hafnium mononitride (space group P6$_3$/mmc, no. 194) by DFT-LDA => C33 603.6 GPa, C44 140.1 GPa, Poisson's ratio (Voigt–Reuss–Hill average) 0.249, longitudinal wave speed c$_L$ in a polycrystal 6.118 km s⁻¹, transverse acoustic velocity v$_T$ in polycrystalline form 3.536 km s⁻¹, elastic Debye temperature θ$_D$ 523.4 K [lab value: HfN (Fm-3m): Poisson's ratio 0.28 (sound velocity), Debye temperature 421 K (calorimetric)]
HfGeSi$_2$O$_8$ (space group Imm2, no. 44), +2% isotropic strain within the (001) plane by DFT (PBEsol) => average volume per atom 9.8 Å³ per atom
Y$_2$HfTiO$_7$ (space group Cm, no. 8), at 10 GPa by r2SCAN0 => calculated smallest direct gap 5.718 eV
CdZnSSe (space group Pmm2, no. 25) by Stillinger-Weber (force field) => average volume per atom 23.7 Å³ per atom
ZrP$_2$S$_6$ (space group Fdd2, no. 43), -2.4% isotropic strain within the (100) plane by HSE06@PBE => calculated smallest direct gap 3.301 eV
Ru$_2$Co$_2$Cu$_3$Al$_7$ (space group P4mm, no. 99), at 12 GPa by DFT-LDA => net magnetic moment μ 0.00 Bohr magnetons per atom
Sc$_2$InGaO$_6$ (space group R3, no. 146), +1.5% shear, axes [0001] and [11-20] by DFT (PBEsol) => average nearest-neighbor distance ⟨d$_{NN}$⟩ 2.013 Å, minimum distance from O to its nearest neighbors 1.954 Å, maximum distance from O to its first-shell neighbors 2.270 Å
YScInN3 (space group P-3m1), P-3m1 order with 33% unlike pairs by PET-OMat-S (machine-learned potential) => Hill shear modulus 95.35 GPa, Hill Young's modulus E$_H$ 239.4 GPa, highest zone-center phonon frequency of the computed cell 580.0 cm-1, relative energy vs. P3m1 ordering 0.062 meV/atom, Poisson's ratio (Voigt–Reuss–Hill average) 0.255, longitudinal wave speed c$_L$ in a polycrystal 6.865 km s⁻¹
Pb$_3$SnRu$_2$O$_9$ (space group P4/mmm, no. 123) by DFT (PBEsol) (remark: doubtful: the average over energy may be far from the value at the Fermi level itself, and can even change the other way) => electronic DOS in a window of about ±0.4 eV centered on the Fermi energy 0.386 states/eV per atom, spin polarization around the Fermi energy -15.32 %
NbVO$_4$ (space group I4$_1$md, no. 109), keeping the TiVO$_4$ lattice by revPBE => net magnetic moment μ 0.33 Bohr magnetons per atom
indium monoselenide, 2D sheet by rSCAN => calculated smallest direct gap 2.461 eV
CdHgS$_2$ (space group P4/mmm, no. 123) by PET-MAD-S 1.6 (machine-learned potential) => average volume per atom 20.7 Å³ per atom
Ba$_2$ZrNbO$_6$ (space group Fm-3m, no. 225) by DFT-LDA (remark: doubtful: it includes the strain energy of another functional's geometry) => enthalpy of formation -3.46 eV per atom
LiNbO3-type NiPbO$_3$ by r2SCAN meta-GGA => maximum local spin moment 1.610 μB
Cd$_2$Zn$_3$S$_3$Te$_2$ (space group R3m, no. 160), -1% isotropic strain within the (11-20) plane by DFT (PBEsol) => average volume per atom 24.5 Å³ per atom
NaVTiO4 (space group Pnma) by r2SCAN meta-GGA => maximum local spin moment 1.790 μB
SnSi2 (space group P6/mmm) by MACE-MPA-0 (machine-learned potential) => average volume per atom 20.7 Å³ per atom
MgZn5O6 (space group Cm), -2.25% biaxial strain in the (001) plane, other dimensions held by DFT (PBE) => harmonic average of the effective mass of holes over crystal directions 0.620 m_0, avg. in-plane stress (+ = tension) -6.875 GPa
Zr$_3$Ge$_3$N$_8$ (space group C2, no. 5), -1% isotropic strain within the (100) plane by DFT (PBEsol) => calculated smallest direct gap 1.516 eV
NaLiSb$_2$F$_{12}$ (space group R-3m, no. 166), +0.8% isotropic strain within the (10-10) plane by RPBE => average volume per atom 18.9 Å³ per atom
FeRhPtAl (space group Pmmm, no. 47), at 3 GPa by r2SCAN+rVV10 => electronic DOS in a window of about ±0.2 eV centered on the Fermi energy 0.598 states/eV per atom, avg. Fermi velocity v$_F$ 3.375 10⁵ m/s, spin polarization around the Fermi energy -72.62 %, maximum local spin moment 3.240 μB
CaFe2P2 (space group I4/mmm), at 2.5 GPa by DFT (PBE) => electronic DOS in a window of about ±0.2 eV centered on the Fermi energy 0.416 states/eV per atom
SnSi$_5$ (space group Imm2, no. 44), -1% isotropic strain within the (001) plane by PET-OMAD-S (machine-learned potential) (remark: without LO-TO splitting) => highest optical phonon frequency at Γ 494 cm-1
vanadium(III) oxide chloride, 2D sheet, under an in-plane biaxial strain of -2% by DFT (PBEsol) => net magnetic moment μ 0.67 Bohr magnetons per atom
CdZnSeTe (space group R3m, no. 160), uniaxial strain ε = +0.5% along [1-100] by Stillinger-Weber (force field) => average volume per atom 28.1 Å³ per atom
hcp titanium, +1% equibiaxial strain in (0001), other strain components zero by DFT (PBE) => electronic DOS in a window of about ±0.2 eV centered on the Fermi energy 1.111 states/eV per atom, avg. Fermi velocity v$_F$ 2.685 10⁵ m/s, elastic strain energy 1.712 meV/atom, avg. in-plane stress (+ = tension) 2.463 GPa
Co$_3$PtSi$_4$ (space group R3, no. 146), +3.38% shear, axes [11-20] and [0001] by PET-OMat-S (machine-learned potential) => elastic strain energy 2.956 meV/atom, shear stress σ$_s$ 2.379 GPa
WMoN$_2$ (space group P6$_3$/mmc, no. 194) by PET-OMat-S (machine-learned potential) => C44 208.1 GPa
K2NaAlF6 (space group Fm-3m), +0.75% biaxial strain in the (111) plane by HSE06@PBE => calculated E$_{gap}$ 9.01 eV
molysite (iron(III) chloride) by LDA+U => net magnetic moment μ 0.00 Bohr magnetons per atom
MnIrPt$_4$Al$_2$ (space group R-3m, no. 166) by r2SCAN meta-GGA (remark: doubtful: it includes the strain energy of another functional's geometry) => enthalpy of formation -0.61 eV per atom
Ca2SnTeO6 (space group C2/m) by DFT (PBE) => harmonic average of the effective mass of holes over crystal directions 1.100 m_0